First-principles data

Crystal; Space group; Case; Functional; Remark; Result; experiment
Sn2SiGeO8; Pmmm, orthorhombic; -; PBEsol+D3(BJ); -; average electron effective mass 0.19 m₀; -
PdNiSi2; Pmmn, orthorhombic; -; DFT-PBEsol; -; N(E) within ~0.2 eV of E_F 0.273 states/eV per atom; -
Li2ClI; R-3m, rhombohedral; neutral missing iodine atom (v_I), 28-atom simulation cell; DFT (LDA); -; "net spin magnetisation per cell 1 Bohr magnetons; largest single-site spin moment (m_max) 0.018 Bohr magnetons"; -
B2NP; R3m, rhombohedral; -; DFT-PBEsol; -; formation energy from the elements -0.33 eV per atom; -
LaPt2GeSi; Pmm2; -; PET-OMat-S (machine-learned potential); -; formation energy from the elements -1.04 eV per atom; -
B3 beryllium telluride; -; (110) slab, 9.9 Å thick layer; DFT-PBE; -; calculated electronic band gap 1.53 eV; bulk BeTe (F-43m): band gap 2.8 eV
InAlS3; P63/mmc, hexagonal; neutral missing sulfur atom (v_S) (4-fold site), vs. pure elements, 30 atoms/cell; PBE+D3; doubtful: it includes the strain energy of another functional's geometry; formation energy E_f 1.93 eV; -
Cd2HgSSe2; Imm2; -; DFT-PBEsol; -; "cell length a 4.251 angstrom; lattice parameter b 4.254 angstrom; c lattice constant 18.02 angstrom"; -
Ta2Mo2CN; I-4m2, tetragonal; (100) slab, 4.3 Å thick layer; DFT (r2SCAN); -; workfunction 4.03 eV; -
C3Si5; R3m, rhombohedral; -; DFT-PBE; -; calculated electronic band gap 0.00 eV; -
PbSnI4; R-3m, rhombohedral; substitutional tellurium on the iodine site (Te_I) (next to 3 Pb), x_Te = 6.25%; PBE+D3(BJ); doubtful: the moment doesn't fit the electron count, so bands are partly filled on this k-mesh; "calculated maximum gap around the Fermi energy 1.603 eV; calculated E_gap (HOMO-LUMO) 0.000 eV"; -
Al5As4Sb; I-4, tetragonal; substitutional tellurium on the antimony site (Te_Sb), 1 in every 4 substituted; SevenNet-0 (machine-learned potential); -; ΔE_sub -0.29 eV; -
tin dioxide (SnO2); P3121, trigonal; (0001) slab, 6.3 Å thick layer; HSE06@PBE; -; E_vac − E_VBM 9.20 eV; SnO2 (rutile, P42/mnm): ionisation energy 8.5 eV
manganese antimonide (MnSb); P63/mmc, hexagonal; -; DFT-PBEsol; -; net magnetic moment μ 1.43 Bohr magnetons per atom; saturation moment per atom 1.8 μB (NiAs type)
WN; P63/mmc; Sb substituting for W (site 2 of 2), 1 in 16; r2SCAN+SOC; doubtful: it includes the strain energy of another functional's geometry; ΔE_sub 3.82 eV; -
GeSi3C4; P3m1; In substituting for Si (site 2 of 3), 16.7% In; DFT-PBEsol; -; "cell length a 3.147 angstrom; c lattice constant 10.59 angstrom; average of the 4 shortest interatomic distances from the doping site 2.168 angstrom; per-atom volume change ΔV/V_0 5.856 %"; -